Calculated properties

In the lab, PdCl2 (Pnnm) shows a volume of 23.33 Å³/atom (diffraction). PET-OMAD-S (machine-learned potential) gives palladium dichloride in Pa-3, cubic a V/N of 18.4 Å³/atom.
PET-OMAD-S+D3(BJ) (machine-learned potential) predicts that gallium(II) sulfide in P-3m1, trigonal has an elastic stiffness constant C44 of 18.19 GPa and a Poisson's ratio (Hill) of 0.240.
vdW-DF-cx predicts that MgSn3N4 in Pm-3m, cubic has a K_0 of 150 GPa.
r2SCAN+SOC gives SrMgPd2Cd in I-4m2, tetragonal a ΔE_f of -0.56 eV per atom.
GGA-PBEsol gives SBN50 in P2/m, monoclinic (+2.4% biaxial strain in the (100) plane, other dimensions held) a m_e* of 0.76 m₀.
PET-OMat-S (machine-learned potential) predicts that Mn3Pt in Pm-3n, cubic (remark: not the ground state) has a ΔE_f of -0.15 eV per atom.
r²SCAN predicts that BaPd2S4 in P2_1/m, monoclinic (+0.8% biaxial strain in the (001) plane) has a first-shell Pd bond distance (max.) of 2.347 Å and an out-of-plane strain normal to (001) of -0.941 %.
r²SCAN predicts that Co3Ga in Pm-3m, cubic has a theoretical bandgap of 0.00 eV.
r2SCAN+D3(BJ) predicts that Ga2SSeTe in Pm, monoclinic has an average of the 6 shortest interatomic distances from the Ga site of 2.753 Å.
GGA-PBEsol predicts that Y2CoCuO6 in R-3, rhombohedral (remark: doubtful) has a ΔE_f of -2.25 eV per atom.
HSE predicts that rhombohedral BiAlO3 in R3c, rhombohedral (+2% biaxial strain in the (10-10) plane, other dimensions held) has a m_e* of 0.36 m₀.
mTASK predicts that CdBe2HgS4 in I-42m has a hole eff. mass (directional harmonic avg.) of 0.482 m₀.